[MS2] α-TeO2 (space group P41212), Ca substituting for Te, 1 in 8: calculated widest band gap in the vicinity of the Fermi level = 2.078 eV, calculated energy gap between occupied and unoccupied states = 2.078 eV [experimental value: undoped TeO2 (P41212): band gap = 3.58 eV (powder, 295 K, diffuse reflectance)]
[HSE03] InCd2AgS4 (space group I-42m), point defect Pb_In, 1 in 5 (remark: doubtful): calculated widest band gap in the vicinity of the Fermi level = 0.542 eV, M_tot per cell = 1 μ_B
[DD-r2SCANH] KBO2 (space group R-3c), point defect Si_B, 1 in 12: calculated widest band gap in the vicinity of the Fermi level = 4.126 eV, calculated energy gap between occupied and unoccupied states = 4.074 eV, M_tot per cell = 1 μ_B, largest single-site spin moment (m_max) = 0.130 μ_B
[DD-RSH-CAM+SOC] Pb2K2Ge2O7 (space group P-3), point defect Cs_K, 1 in 6: calculated widest band gap in the vicinity of the Fermi level = 5.264 eV, calculated energy gap between occupied and unoccupied states = 5.264 eV
[mBEEF] ZnGaInO4 (space group R3m), point defect Au_Ga, 1 in 4: calculated widest band gap in the vicinity of the Fermi level = 1.829 eV, calculated energy gap between occupied and unoccupied states = 1.829 eV [experimental value: undoped ZnGaInO4 (R-3m): band gap = 3.27 eV (powder, optical gap)]
[HSE06+SOC] TlHgInCl6 (space group P312), neutral Cl vacancy, 27-atom cell: calculated widest band gap in the vicinity of the Fermi level = 1.494 eV, calculated energy gap between occupied and unoccupied states = 1.348 eV, M_tot per cell = 1 μ_B, largest single-site spin moment (m_max) = 0.415 μ_B, largest absolute orbital contribution to an atom's magnetic moment = 0.001 μ_B
[DFT-r2SCAN] MgBa2F6 (space group P-3m1), point defect H_F, 1 in 18: calculated widest band gap in the vicinity of the Fermi level = 6.088 eV, calculated energy gap between occupied and unoccupied states = 6.088 eV
[r2SCAN+D3(BJ)] Hg2OCl (space group C2/c): calculated widest band gap in the vicinity of the Fermi level = 2.116 eV, calculated energy gap between occupied and unoccupied states = 2.116 eV